Sn2Si4GeC (space group Pm) by N12 -> volume 20.3 Å³ per atom
Pd2CoCuIn8 (space group I4/mmm) by DFT-r2SCAN -> volume 20.9 Å³ per atom
Pt3Sn2 (space group Pnma) by DFT-PBEsol -> volume 18.4 Å³ per atom
CaPtAl (space group P-62m) by DFT-r2SCAN -> volume 19.7 Å³ per atom [experiment: CaPtAl (Pnma): volume 19.82 Å³/atom (293 K, diffraction)]
W2OsTe4 (space group P-1) by DFT-PBEsol -> volume 24.8 Å³ per atom
TaIr3Si2 (space group P4/mmm) by HISS -> volume 13.6 Å³ per atom
Nb6Zr2VCr3 (space group Cmmm) by DFT-r2SCAN -> volume 16.7 Å³ per atom
MgZn2Te3 (space group I-4m2) by DFT-HSE06 -> volume 30.6 Å³ per atom
HfCu4Zn4 (space group I4/mmm) by DFT-PBEsol -> volume 13.6 Å³ per atom
NbSn2 (space group I4/mmm) by DFT-PBEsol -> volume 20.3 Å³ per atom [experiment: NbSn2 (Fddd): volume 22.12 Å³/atom (diffraction)]
Cd4S3Se (space group Cm) by PET-MAD-S 1.6 (machine-learned potential) -> volume 26.2 Å³ per atom
FeBi2SnO6 (space group P21/c) by DFT-PBEsol -> volume 12.8 Å³ per atom
Pt3Ni2Al3 (space group P4mm) by DFT-r2SCAN -> volume 13.7 Å³ per atom
V7Pt (space group I4/mmm) by MEAM (force field) -> volume 14.0 Å³ per atom
V3Nb2Cr2 (space group C2/m) by DFT-r2SCAN -> volume 14.1 Å³ per atom
TaNbSn3S7Se3 (space group Cm) by rev-vdW-DF2 -> volume 23.6 Å³ per atom
Zr2TiSe6 (space group C2/m) by rev-vdW-DF2 -> volume 24.0 Å³ per atom
K2PuCl6 (space group C2/m) by MACE-MPA-0 (machine-learned potential) -> volume 34.0 Å³ per atom [experiment: volume 31.14 Å³/atom (diffraction)]
Cr8B3C (space group P422) by SevenNet-l3i5 (machine-learned potential) -> volume 9.3 Å³ per atom
NbMoPtAl5 (space group Pmm2) by DFT-PBEsol -> volume 15.2 Å³ per atom
Cd2GeSe4 (space group I-42m) by DFT-r2SCAN -> volume 28.7 Å³ per atom
Pd3Ni (space group I4/mmm) by DFT-PBEsol -> volume 13.7 Å³ per atom
LaCu2Au (space group Cmcm) by BEEF-vdW -> volume 21.1 Å³ per atom
In2HfCl2Br4 (space group C2/m) by DFT-PBEsol -> volume 29.6 Å³ per atom
LaPtGeSi (space group P21/m) by DFT-r2SCAN -> volume 20.4 Å³ per atom
GeSi5 (space group P2/c) by r2SCAN+rVV10 -> volume 20.4 Å³ per atom
In6BiSb2Se3 (space group C2/m) by DFT-r2SCAN -> volume 27.0 Å³ per atom
vacancy-ordered double perovskite cesium hexabromotellurate by DFT-r2SCAN -> volume 37.6 Å³ per atom [experiment: volume 35.71 Å³/atom (diffraction)]
Bi2Si2O7 (space group C2/m) by DFT-HSE06 -> volume 13.9 Å³ per atom
Cd4ZnSe2S2Te (space group C2) by DFT-r2SCAN -> volume 27.3 Å³ per atom
Y6Ni2Li3CuAl6 (space group P-6) by DFT-PBEsol -> volume 19.3 Å³ per atom
In2PAs (space group Pmc21) by DFT-HSE06 -> volume 27.0 Å³ per atom